DFT results

Within r2SCAN+rVV10, the (100) surface of WCoPt2 (I4/mmm) (5.7 Å film) (remark: doubtful) is found to have a density of states within about 0.2 eV of the Fermi level of 0.527 states/eV per atom and a spin polarisation near the Fermi level of -15.28 %.
The (010) surface of CrPt5 (Cmmm) (17.5 Å film) was studied in HISS, where its net moment equals 0.88 μB/atom.
Within HSE06+D3(BJ), a 2D sheet of orthorhombic SiP2 (Pnma) (2 monolayers) is found to have a calculated smallest direct gap of 2.050 eV and a hole mass (harmonic mean over directions) of 2.886 m_e. In the lab, bulk SiP2 (orthorhombic layered, Pnma) shows a smallest direct gap of 2.26 eV (polarisation-resolved reflectance contrast).
Within HSE06, a Ga3Al2P2Sb3(010) slab (Cm) (slab thickness = 6.2 Å) is found to have an electron affinity of 4.65 eV.
Within vdW-DF3-opt1, In2HfSiO7 (Cm) is found to have a mean electron mass of 0.40 m_e.
Within BEEF-vdW, HfTaSeS3 (Pm) is found to have a density of states within about 0.4 eV of the Fermi level of 0.376 states/eV per atom.
The (110) facet of mercury fluoride (HgF2) (Fm-3m) (slab thickness = 21.5 Å) was studied in vdW-DF, where its electron affinity equals 6.10 eV.
Within HSE06, a V_Cd (q = 0) center (site 1 of 3) in MgCd3S3Se (Pm) (32 atoms/cell) (remark: doubtful) is found to have a net spin moment of the cell of 2 μB.
A Sb_Al (q = 0) center in zirconium aluminum antimonide (Zr5AlSb3) (P63/mcm) (36 atoms/cell) was studied in r2SCAN+SOC, where its density of states within about 0.4 eV of the Fermi level equals 0.439 states/eV per atom.
Within HISS, strontium zinc oxide (SrZnO2) (Pna21) is found to have a calculated smallest direct gap of 4.483 eV. Experiment gives SrZnO2 (Pnma) a band gap of 3.95 eV (nanostructure, optical absorption edge).
A Pt_Sb center in rhombohedral Sb (site fraction 1/32) was studied in HSE06, where its density of states within about 0.4 eV of the Fermi level equals 0.258 states/eV per atom.
A N_O center (site 1 of 3) in magnesium zinc oxide (MgZn2O3) (Cc) (site fraction 1/18) was studied in PBEsol, where its net spin moment of the cell equals 1 μB and its largest spin moment on one atom equals 0.482 μB.
A Fe_Ni center (site 1 of 2) in intermetallic Ni3AgAl4 (P4/mmm) (site fraction 1/12) was studied in r²SCAN, where its substitution energy equals 0.73 eV.
Ba6FeCoC8 (P-1) was studied in PET-OMat-S (machine-learned potential), where its energy of formation equals 0.03 eV/atom.
intermetallic MgHfPt14 (P4/mmm) was studied in r2SCAN+D3(BJ)-ATM, where its density of states within about 0.4 eV of the Fermi level equals 1.015 states/eV per atom.
Within r²SCAN, a Fe_Ti center in strontium titanium tin oxide (Sr3Ti2SnO9) (P-3m1) (site fraction 1/4) is found to have a lattice constant a of 5.579 Å, a lattice constant c of 6.850 Å, a mean distance from the doped site to its 6 nearest neighbours of 1.930 Å and a change in volume per atom of -0.782 %.